## normal spinel magnesium gallium oxide, biaxial ε_∥ = -2%, (001) plane
DFT-PBEsol results
calculated minimum direct band gap: 3.289 eV

## MgZnO2 (R-3m), -3% axial strain along [0001] at fixed cross-section
PBEsol+D3(BJ) results
calculated minimum direct band gap: 3.418 eV
expt.: MgZnO2 (alloy, P63mc): band gap = 4.5 eV (film)

## MgZnSiGeO6 (R3), +1% uniaxial strain parallel to [0001]
GLLB-SC results
calculated minimum direct band gap: 5.763 eV

## MgCdZn4O6 (P3m1)
HSE06@PBE results
calculated minimum direct band gap: 1.799 eV